[HSE06] AgInTe (space group Pnma): computed band gap = 0.7 eV
[HSE06] Ba3Nd2Y2O9 (space group R32, rhombohedral) (remark: 4f levels left out): computed band gap = 4.6 eV
[DD-RSH-CAM with spin-orbit coupling] BaH2SI2 (space group Pnma, orthorhombic): computed band gap = 5.0 eV
[r²SCAN] RbBi2F7 (space group Cmcm, orthorhombic): computed band gap = 5.7 eV
[HSE06] Cs3AgO (space group R-3, rhombohedral): computed band gap = 2.1 eV
[HSE06] YTi2O5F (space group Cm, monoclinic): computed band gap = 5.0 eV
[HSE06] NbSe2Br2 (space group P-1, triclinic): computed band gap = 1.9 eV
[HSE06] CuNbO3 (space group C2/m): computed band gap = 2.2 eV [experimental value: band gap 2.0 eV]
[HSE06] Mn2SnSeS3 (space group Amm2, orthorhombic): computed band gap = 1.0 eV
[HSE06] CaSn2P2 (space group R-3m, rhombohedral): computed band gap = 0.0 eV
[r2SCAN+rVV10] LiAs3O4Cl2 (space group Pc, monoclinic): computed band gap = 3.0 eV
[HSE06] tetragonal YNbO4 (space group I41/a): computed band gap = 5.6 eV [experimental value: YNbO4 (C2/c): band gap 4.4 eV (transmittance)]